CrSiTe3, sheet
functional: rSCAN
remark: doubtful: the k-points may have missed a band edge, or a crossing of bands
electron affinity: 4.4 eV

(11-20)-oriented MgZn<sub>2</sub>S<sub>3</sub> surface in P3m1, slab thickness = 3.9 Å
functional: HSE06
electron affinity: 2.8 eV

Ge<sub>2</sub>Bi<sub>3</sub>SbTe<sub>8</sub> in Pm, two-dimensional structure, N = 2 layers
functional: rev-vdW-DF2
remark: doubtful
electron affinity: 4.4 eV

(11-20)-oriented ordered Ga<sub>0.5</sub>Al<sub>0.5</sub>Sb<sub>0.25</sub>As<sub>0.75</sub> surface in R3m, slab thickness = 6.2 Å
functional: r²SCAN
electron affinity: 4.8 eV

Zr3S4Se2 in C2/m, sheet, 2 layers
functional: r²SCAN+rVV10
electron affinity: 5.3 eV

(010)-oriented SnGeSiN<sub>4</sub> surface in P2<sub>1</sub>/m, slab thickness = 7.8 Å
functional: PBE+D3(BJ)
electron affinity: 5.2 eV

ordered InBr<sub>0.75</sub>Cl<sub>0.25</sub>, two-dimensional structure
functional: BLYP
remark: doubtful
electron affinity: 2.4 eV

(100)-oriented ordered Sn<sub>0.5</sub>Ge<sub>0.5</sub>O<sub>2</sub> surface in P-42<sub>1</sub>m, slab thickness = 9.2 Å
functional: PBE0@PBE
electron affinity: 5.7 eV

gamma-CuBr in F-43m, (110) surface, 8.1 Å film
functional: revPBE
electron affinity: 2.8 eV

rutile (TiO<sub>2</sub>), (100) surface plane, slab thickness = 13.8 Å
functional: GGA-PBE
electron affinity: 5.4 eV
measured: TiO2 (rutile, P42/mnm): electron affinity = 3.9 eV (approximate)

(11-20)-oriented ordered Hg<sub>0.5</sub>Zn<sub>0.5</sub>Se<sub>0.5</sub>Te<sub>0.5</sub> surface in P3m1, slab thickness = 10.8 Å
functional: r²SCAN
electron affinity: 4.4 eV

zinc-blende GaN in F-43m, (110) surface, 8.1 Å film
functional: WC
electron affinity: 4.1 eV
measured: GaN (P63mc): electron affinity = 4.1 eV

beta-Si3N4 in P63/m, (0001) surface, 5.9 Å film
functional: PBEsol+D3
electron affinity: 4.0 eV
measured: Si3N4 (amorphous): electron affinity = 2.1 eV

(11-20)-oriented wurtzite CdS surface, slab thickness = 4.2 Å
functional: r²SCAN
electron affinity: 3.7 eV
measured: CdS (P63mc): electron affinity = 4.8 eV (single crystal, photoemission)

(10-10)-oriented wurtzite AlN surface, slab thickness = 16.2 Å
functional: GGA-PBEsol
electron affinity: 2.9 eV
measured: AlN (wurtzite, P63mc): electron affinity = 1.9 eV (298 K)

(100)-oriented ScBS<sub>3</sub> surface in I-4m2, slab thickness = 3.4 Å
functional: GGA-PBE
electron affinity: 4.5 eV

PtS<sub>2</sub> in P-3m1, two-dimensional structure, N = 3 layers
functional: PBE+D3(BJ)
electron affinity: 4.8 eV

In2GaSe3 in Cm, sheet, 1 layer
functional: HSE06@PBE
electron affinity: 4.0 eV

(010)-oriented ordered Si<sub>0.5</sub>Ge<sub>0.5</sub> surface in Ama2, 16.6 Å film with H-terminated surfaces
functional: GGA-PBE
electron affinity: 3.8 eV

(010)-oriented Au<sub>2</sub>O<sub>3</sub> surface in Fdd2, slab thickness = 6.4 Å
functional: GGA-PBE
electron affinity: 6.3 eV

(11-20)-oriented ordered Mg<sub>0.5</sub>Zn<sub>0.5</sub>O surface in P3m1, slab thickness = 6.5 Å
functional: GGA-PBEsol
electron affinity: 3.6 eV

(110)-oriented rocksalt MgO surface, slab thickness = 10.5 Å
functional: GGA-PBEsol
electron affinity: 2.8 eV
measured: MgO (Fm-3m): electron affinity = 0.85 eV

(100)-oriented ordered InTe<sub>0.5</sub>S<sub>0.5</sub> surface in Pmn2<sub>1</sub>, slab thickness = 4.2 Å
functional: GGA-PBEsol
electron affinity: 4.4 eV

GaSe, two-dimensional structure
functional: HSE06@PBE
electron affinity: 3.7 eV